Sc₄As₃Se [Pm-3m]
functional: PBEsol
K0: 94 GPa

InNi₂Sc [Fm-3m]
functional: PBEsol
N(E) within ~0.2 eV of EF: 0.604 states/eV per atom
mean carrier speed at the Fermi energy: 4.940 10⁵ m/s

GaPt₂Sc [I-4m2]
functional: PBEsol
K0: 175 GPa

ordered AgAlS₀.₅Se₁.₅ [C2]
functional: r2SCAN+rVV10+SOC
remark: doubtful
harmonic mean of the directional hole effective masses: 0.571 m0

RbKAu4P2 [I-4]
functional: GW (G0W0 from r2SCAN)
calculated minimum direct band gap: 0.954 eV

TaZn3 [Pm-3m]
functional: LDA
N(E) within ~0.2 eV of EF: 0.301 states/eV per atom
mean carrier speed at the Fermi energy: 6.115 10⁵ m/s

ordered La₃Zn₂Al₀.₅Ga₀.₅ [I4/mmm]
functional: AM05
remark: doubtful: it includes the strain energy of another functional's geometry
formation enthalpy: -0.29 eV atom⁻¹

ZrAg5 [Cmmm]
functional: EAM (force field)
lowest optical phonon frequency at Γ (imaginary shown as negative): 95.17 cm^-1

ordered InAs₀.₂Sb₀.₈ [I-4]
functional: r2SCAN+rVV10
formation enthalpy: -0.23 eV atom⁻¹

NbWSe3Te [P3m1]
functional: HSE06+D3(BJ)
mean atomic volume: 20.6 Å3/atom

ordered TiPtGe₀.₅Sn₀.₅ [R3m]
functional: r2SCAN
static εr: 23.5

VCuMgO₄ [Cmcm]
functional: r2SCAN
unit-cell edge length a: 5.700 Å
unit-cell parameter b: 8.626 Å
c-axis length: 6.244 Å
theoretical density: 4.387 g cm⁻³
average nearest-neighbor distance: 1.808 Å
average bond length from Cu to its 4 closest atoms: 2.045 Å
observed: a = 5.693, b = 8.706, c = 6.279 Å (single crystal, single-crystal X-ray diffraction, on the paper's own axes)

HfCd₂O₄ [C2/m], +2.25% biaxial strain parallel to (001)
functional: optB88-vdW
remark: without LO-TO splitting
top zone-centre optical mode: 655 cm^-1

SrCa2Se3 [P-3m1]
functional: DD-RSH-CAM
calculated VBM–CBM gap: 3.51 eV

Ag4Br3I [Pm-3m]
functional: HSE06
maximum phonon frequency at Γ (simulation cell): 113.8 cm^-1

AlNb₂N [R-3m]
functional: PBEsol
formation enthalpy: -0.70 eV atom⁻¹

PtRh₂YB [P4/mmm]
functional: rev-vdW-DF2
K0: 194 GPa

ordered TiPtSn₀.₇₅Si₀.₂₅ [Amm2]
functional: r2SCAN
harmonic mean of the directional hole effective masses: 0.788 m0

In₃NbHf₂Ti₆ [Cmmm]
functional: MACE-MPA-0 (machine-learned potential)
maximum phonon frequency at Γ (simulation cell): 200.8 cm^-1

Al₃Co₅ [Im-3m]
functional: MACE-MPA-0 (machine-learned potential)
lowest optical phonon frequency at Γ (imaginary shown as negative): 102.2 cm^-1

ordered Mg₀.₂₅Cd₀.₅Zn₀.₂₅ [Fm-3m]
functional: LDA
mean atomic volume: 18.0 Å3/atom

ordered Ga₁.₅Al₀.₅NP [P3m1]
functional: vdW-DF-C09
calculated VBM–CBM gap: 0.00 eV

PdCo₄ [C2/m]
functional: r2SCAN
mean atomic volume: 11.8 Å3/atom

MoSi₅C₆ [P3m1]
functional: MACE-MPA-0 (machine-learned potential)
elastic stiffness coefficient c44: 105.8 GPa
ν (Hill average): 0.235
aggregate compressional wave velocity VP: 9.754 km s⁻¹
transverse sound velocity vt of the polycrystalline aggregate: 5.737 km s⁻¹
Debye temperature from elastic constants: 854.6 K